DFT (PBEsol) run on alpha-cesium chloride, (110) slab, 14.4 Å thick film finished: calculated bandgap energy = 4.51 eV; vs experimental value: bulk CsCl (Pm-3m): band gap = 8.3 eV
DFT (PBE) run on PbSnBi2 (P3m1), (11-20) surface, 5.1 Å film finished: E_surf = 0.28 J/m2
HSE06@PBE run on ordered MoS0.75Te1.25 (Pm, no. 6) finished: calculated bandgap energy = 1.02 eV
PBE0@PBE run on GeSiO4 (P21), (001) surface, 21.1 Å film finished: calculated direct band gap = 5.614 eV
PBEsol+D3 run on CaAl2Si2 (P-3m1) finished: V/N = 20.3 Å³ per atom; vs experimental value: volume = 21.11 Å³/atom (diffraction)
SevenNet-0 (machine-learned potential) run on Ga2Dy (P6/mmm, no. 191), (11-20) slab, 4.3 Å thick film finished: E_surf = 1.05 J/m2
SevenNet-l3i5 (machine-learned potential) run on ordered Sn0.5Si0.5C (P3m1, no. 156), Sb on the Sn site (SbSn) (site 1 of 3), 1-in-9 replacement finished: substitution energy E_sub = 0.30 eV
r²SCAN+D3(BJ)-ATM run on hafnium dioxide (HfO2) (P42/nmc, no. 137), neutral Hf self-interstitial (Hf_i), 48 atoms/cell finished: calculated widest band gap in the vicinity of the Fermi level = 3.003 eV, calculated electronic gap between occupied and empty levels = 1.160 eV; vs experimental value: undoped HfO2 (amorphous): band gap = 5.7 eV (electron energy loss spectroscopy)
r2SCAN meta-GGA run on GaAl3In2Sb2As4 (C2, no. 5) finished: me* = 0.07 m_0
DFT (PBE) run on Zn3Pb2BaO6 (C2, no. 5) finished: calculated bandgap energy = 2.26 eV
PBE+D3(BJ) run on B1 lithium fluoride, (110) slab, 7.2 Å thick film finished: ionization potential (IP) = 7.10 eV; vs experimental value: LiF (Fm-3m): ionisation energy = 12 eV (photoemission threshold, Eg + Ea)
HSE06 hybrid DFT run on ordered Zr0.5Ti0.5O2 (Pmn21, no. 31), (100) slab, 3.9 Å thick film finished: calculated bandgap energy = 5.90 eV; vs experimental value: bulk Zr0.5Ti0.5O2 (alloy, Pbcn): band gap = 3.65 eV (diffuse reflectance at room temperature)